Simulation summary

TiRhCuGa in F4̄3m, cubic (lattice fixed to that of TiRhCuSn) was studied in r2SCAN, where its calculated energy gap equals 0.00 eV.

Within r2SCAN, CaPdO3 in C2/m is found to have a calculated energy gap of 1.65 eV.

Within HSE06+BSE, LaZrNO₂ in I2₁2₁2₁, orthorhombic (remark: doubtful) is found to have a ground-state direct-exciton binding energy of 0.336 eV, a lowest bright exciton energy of 3.175 eV and a BSE refractive index at 589 nm of 2.546.

Cr₃Co₆In₂Ga in Immm, orthorhombic was studied in r2SCAN, where its ρ equals 8.941 g/cm3, its mean nearest-neighbour (NN) spacing equals 2.478 Å, its lattice parameter a equals 4.124 Å, its b-axis length equals 5.880 Å, its c-axis lattice parameter equals 12.39 Å and its average nearest-neighbor distance around In (CN = 8) equals 2.574 Å.

Within r2SCAN, Fr₂KYCl₆ in Fm3̄m, cubic is found to have a ΔEf of -2.48 eV/atom.

SnGeSi6 in Pmm2 (at 1 GPa) was studied in PBEsol (remark: doubtful: the gap is so narrow that the bands may be crossed or inverted), where its calculated energy gap equals 0.14 eV.

ordered Ga₂.₅Al₀.₅N₂P in P3m1, trigonal was studied in PBEsol, where its C33 equals 272.7 GPa, its C44 equals 59.04 GPa, its Poisson's ratio (Voigt–Reuss–Hill average) equals 0.281, its Vickers hardness HV from an empirical formula equals 10.32 GPa, its longitudinal acoustic velocity (polycrystalline average) equals 6.752 km/s and its aggregate shear-wave velocity VS equals 3.724 km/s.

Within r2SCAN+D3(BJ), ZnAl₂Se₃S in Cm, monoclinic (remark: doubtful: it includes the strain energy of another functional's geometry) is found to have a mixing energy relative to ZnAl₂Se₄ and ZnAl₂S₄ in the P4̄2m structure of 5.398 meV atom⁻¹.

Ti₃P₄ in Pnma, orthorhombic was studied in optB88-vdW, where its DOS near EF (about ±0.4 eV) equals 0.476 states/eV per atom.

Within optB86b-vdW, BaMg₂Ag₃ in P6/mmm, hexagonal is found to have a DOS near EF (about ±0.4 eV) of 0.495 states/eV per atom.

MgCdZn4Te6 in P3m1 was studied in LDA, where its average volume per atom equals 29.2 Å³/atom.

Within HSE06, ordered PbSnSe₀.₅Te₁.₅ in R3m, rhombohedral ((0001) biaxial strain, ε = +1%) (remark: doubtful: the cells may differ in a second way, such as a distortion that only some of them made, so their differences needn't come from the stated change) is found to have a calculated energy gap of 0.53 eV.

RhPtNiAl3 in P3m1 (-4.5% biaxial strain in the (0001) plane) was studied in BEEF-vdW, where its DOS near EF (about ±0.2 eV) equals 0.511 states/eV per atom, its E(ε) − E(0) equals 61.57 meV atom⁻¹ and its average in-plane normal stress (+ tensile, − compressive) equals -15.93 GPa.

Within HSE06, wurtzite-kesterite Ag₂ZnSiS₄ is found to have a calculated energy gap of 2.93 eV. Experimentally, it has an optical gap of 3.28 eV (at an unstated temperature, by diffuse reflectance spectroscopy).

Within r2SCAN, La3Bi2Te in Immm is found to have a lowest zone-centre optic mode frequency (negative when imaginary) of 52.56 cm⁻¹.

LiZn2GaS4 in I-42m (at 10 GPa) was studied in PBEsol (remark: without LO-TO splitting), where its top zone-centre optical mode equals 528 cm⁻¹.

Within SevenNet-l3i5 (machine-learned potential), HfMo₃Ga₂C₂ in P3m1, trigonal is found to have a ΔEf of -0.32 eV/atom.

ordered AlAs₀.₆Sb₀.₄ in R3m, rhombohedral was studied in PET-MAD-S 1.6+D3(BJ) (machine-learned potential), where its ΔEf equals -0.41 eV/atom.

3R-MoS₂ was studied in vdW-DF-cx, where its calculated minimum direct energy gap equals 1.783 eV.

Within HSE06, MnSn in P6/mmm, hexagonal is found to have a net magnetic moment μ of 2.00 μB per atom.

Within LDA, Mg₂Cu₆C in Fm3̄m, cubic is found to have a calculated energy gap of 0.00 eV.

La₃Zn₂Ga in P4/mmm, tetragonal (under biaxial strain of +1.5% in the (100) plane, other dimensions fixed) was studied in r2SCAN, where its DOS near EF (about ±0.2 eV) equals 1.052 states/eV per atom, its E(ε) − E(0) equals 4.015 meV atom⁻¹ and its average in-plane normal stress (+ tensile, − compressive) equals 1.573 GPa.

Within HSE12, Sn₄CGe₃ in P4̄m2, tetragonal (remark: without LO-TO splitting) is found to have a top zone-centre optical mode of 463 cm⁻¹.

Within r2SCAN, GaB₂N₂P in I4̄m2, tetragonal (pressurized to 6 GPa) is found to have an average volume per atom of 9.4 Å³/atom.